Computed values

DFT (r2SCAN) predicts that Cs5P5Se12 (space group P-4) has an enthalpy of formation of -0.75 eV atom⁻¹.
As measured, BiMnO3 (C2/c) has a highest zone-centre phonon of 637 cm⁻¹ (at 300 K, by Raman spectroscopy, on a single crystal). PBE+D3 predicts that BiMnO3 (bismuth manganese trioxide) (space group C2/c) (remark: without LO-TO splitting) has a top zone-centre optical mode of 520 cm-1.
r2SCAN+D4 gives olivine-type lithium nickel phosphate (remark: without LO-TO splitting) a top zone-centre optical mode of 1138 cm-1.
G₀W₀@r2SCAN gives Li2WO3(TeO3) (space group P21/c) (on the r2SCAN structure) a calculated Eg of 5.85 eV.